Calculated properties

| Compound | Space group | System | Theory | Remark | Result | experiment |
|---|---|---|---|---|---|---|
| KLiZrF6 | P312 | - | HSE06 | - | lowest optical phonon frequency at Γ (imaginary shown as negative) 83.50 cm^-1 | - |
| Cd2ZrO4 | Imma | - | r2SCAN | - | crystallographic density Dx 6.311 g/cm3; mean nearest-neighbour (NN) spacing 2.140 Å; cell length a 6.413 Å; unit cell dimension b 6.533 Å; cell parameter along the c axis 9.547 Å; mean distance between the Cd site and its first-shell neighbors 2.273 Å | - |
| ZnN6 | C2 | -2.4% biaxial strain in the (001) plane | HSE06 | - | theoretical direct band gap 4.790 eV | - |
| ZrSnSSe3 | P3m1 | at 1 GPa | r2SCAN+D3(BJ) | - | atomic volume 24.4 Å³/atom | - |
| MgZr3N | Pmmm | at 12 GPa | HSE06 | - | near-Fermi-level density of states (DOS, window half-width ≈ 0.2 eV) 0.414 states/eV per atom | - |
| YHTeSe | Pm | - | PET-OMAD-S+D3(BJ) (machine-learned potential) | - | G_VRH 12.03 GPa; modulus of elasticity (Hill average) 30.82 GPa; maximum zone-centre phonon frequency ω_max of the modelled cell 2251 cm^-1; E_mix (ref. YHSe2 and YHTe2, both P21/m) 19.46 meV per atom; ν (Hill average) 0.281 | - |
| Hf2ZrTaTi8 | C2/m | - | HSE06 | - | theoretical band gap 0.00 eV | - |
| Ga2SeTeS | Cc | - | PBEsol | - | me* 0.14 m₀ | - |
| GeSnS2Te2 | P3m1 | on the lattice of TiSnS2Te2 | r2SCAN+D3(BJ) | - | lowest optical phonon frequency at Γ (imaginary shown as negative) 21.42 cm^-1 | - |
| SrMgZnAl | F-43m | at 1.5 GPa | HSE06 | without LO-TO splitting | highest Γ-point phonon frequency 228 cm^-1 | - |
| lithium stannate | Cmmm | - | rigid-ion Morse (force field) | without LO-TO splitting | highest Γ-point phonon frequency 743 cm^-1 | - |
| La2SeSCl2 | Pmn21 | - | SevenNet-l3i5 (machine-learned potential) | - | compression modulus 57 GPa | - |
| Cd4SSe2Te | R3m | -2% biaxial strain in the (10-10) plane | r2SCAN | without LO-TO splitting | highest Γ-point phonon frequency 279 cm^-1 | - |
| Hg2ZnSeTe2 | Imm2 | -3.6% uniaxial strain along [100] | r2SCAN | without LO-TO splitting | highest Γ-point phonon frequency 184 cm^-1 | - |
| RbMg4P2Bi | R-3m | - | HSE06 | - | atomic volume 27.0 Å³/atom | - |
| D019 Ni3Sn | - | - | MACE-MPA-0 (machine-learned potential) | - | atomic volume 12.9 Å³/atom | volume 12.89 Å³/atom (diffraction) |
| TaAu6Al | P4/mmm | - | PBEsol | - | atomic volume 17.0 Å³/atom | - |
| Ag2Au | I4/mmm | - | PBEsol | without LO-TO splitting | highest Γ-point phonon frequency 162 cm^-1 | - |
| Na4ZnAs2 | R-3m | - | rSCAN | - | theoretical direct band gap 1.085 eV | - |
| tantalum diarsenide | P-1 | - | GAM | - | near-Fermi-level density of states (DOS, window half-width ≈ 0.4 eV) 0.172 states/eV per atom | - |
| W2Cr3Mo | Amm2 | - | HSE06 | - | atomic volume 13.6 Å³/atom | - |
| strontium metaniobate | C2/m | - | HSE06 | - | theoretical band gap 5.29 eV | SrNb2O6 (P21/c): band gap 4.18 eV (powder, UV-vis diffuse reflectance absorption edge) |
| Ag2ZnSnS4 | I-42m | - | r2SCAN+rVV10 | - | theoretical direct band gap 0.648 eV | - |
| Hf2MnFeRu4 | I4/mmm | - | PET-OMat-S (machine-learned potential) | - | compression modulus 203 GPa | - |
| γ-TiCu | P4/nmm | +2.4% biaxial strain in the (100) plane, other dimensions held | r2SCAN+D3(BJ)-ATM | - | near-Fermi-level density of states (DOS, window half-width ≈ 0.2 eV) 0.607 states/eV per atom; Fermi-surface average of vF 3.806 10⁵ m/s; energy difference ΔE with respect to the unstrained lattice 15.66 meV per atom; ⟨σ∥⟩ (tension positive) 7.010 GPa | - |
| ScHfMo4 | F-43m | at 5 GPa | HISS | without LO-TO splitting | highest Γ-point phonon frequency 332 cm^-1 | - |
| La2TiInO6 | R-3 | - | PBEsol | - | G_VRH 49.84 GPa; modulus of elasticity (Hill average) 135.3 GPa; c11 264.9 GPa; c12 155.9 GPa; c13 97.36 GPa; c33 219.4 GPa | - |
| CsMg4PAs2 | P4/mmm | - | PBEsol | - | c13 10.92 GPa; c33 41.39 GPa; c44 12.45 GPa; ν (Hill average) 0.216; polycrystalline longitudinal elastic wave velocity vl 4.152 km/s; transverse acoustic velocity vT in polycrystalline form 2.498 km/s | - |
| Sr2TeI2 | R-3m | - | AK13 | - | mean clamped-ion dielectric constant 3.528; directionally averaged long-wavelength refractive index 1.878; optical birefringence (extraordinary minus ordinary) -0.077 | - |
| NaSrAs | F-43m | - | HSE06 | - | atomic volume 31.2 Å³/atom | NaSrAs (P-62m): volume 27.04 Å³/atom (diffraction) |
| Ir2NiSi6 | P-3m1 | - | PBEsol+DMFT | - | maximum long-time d-shell magnetic moment in the paramagnetic phase 0.019 μB; largest equal-time local magnetic moment of any d shell 0.981 μB; ratio of the quasiparticle effective mass to the band mass 1.013 | - |
| K2TlInO4 | P2/m | - | r2SCAN+D3(BJ)-ATM | - | total (electronic + ionic) dielectric constant 10.9 | - |